We ran HSE06 on monoclinic HgCu2SiSeS3 (Cm, #8) and found that its computed min. direct gap is 1.46 eV, its computed SOC-corrected band gap is 1.46 eV, its volumetric mass density is 5.43 g/cm³ and its formation energy ΔE_cp relative to the most competing phases is 19 meV/atom.

When perovskite WLaN3 is calculated with HSE06, the computed min. direct gap is 2.22 eV. As measured, it has a smallest direct gap of 2.2 eV (powder).

When orthorhombic GaMg2AgS4 (Pmn2_1, #31) is calculated with HSE06, the computed min. direct gap is 3.44 eV.

We ran r2SCANh on monoclinic HgY2O4 (C2/m, #12) and found that its computed min. direct gap is 3.68 eV, its computed SOC-corrected band gap is 3.59 eV, its volumetric mass density is 7.11 g/cm³ and its formation energy ΔE_cp relative to the most competing phases is -16 meV/atom.

When monoclinic La2Sr2O5 (C2/c, #15) is calculated with HSE06, the computed min. direct gap is 4.61 eV and the computed SOC-corrected band gap is 4.51 eV.

We ran HSE06 on monoclinic ZnCu2GeTe2S2 (C2, #5) and found that its computed min. direct gap is 1.10 eV, its volumetric mass density is 5.31 g/cm³ and its formation energy ΔE_cp relative to the most competing phases is 46 meV/atom.

When Ba2SmInSe5 (Cmc21) is calculated with HSE06 (remark: 4f levels left out), the computed min. direct gap is 1.97 eV.

We ran HSE06 on monoclinic In2Te2Se (Cc, #9) and found that its computed min. direct gap is 1.78 eV, its volumetric mass density is 5.27 g/cm³ and its formation energy ΔE_cp relative to the most competing phases is 11 meV/atom.

When orthorhombic Cd2MgS3 (Cmc2_1, #36) is calculated with HSE06, the computed min. direct gap is 2.99 eV and the computed SOC-corrected band gap is 2.96 eV.

When monoclinic SnCdAsP (Cc, #9) is calculated with HSE06, the computed min. direct gap is 0.67 eV.

We ran HSE06 on hexagonal CdCsP (P6_3/mmc, #194) and found that its computed min. direct gap is 0.97 eV, its computed SOC-corrected band gap is 0.94 eV, its volumetric mass density is 4.65 g/cm³ and its formation energy ΔE_cp relative to the most competing phases is 13 meV/atom.

When P2Se3 (P21/c) is calculated with HSE06+D3, the computed min. direct gap is 2.46 eV, the volumetric mass density is 4.32 g/cm³ and the formation energy ΔE_cp relative to the most competing phases is -10 meV/atom.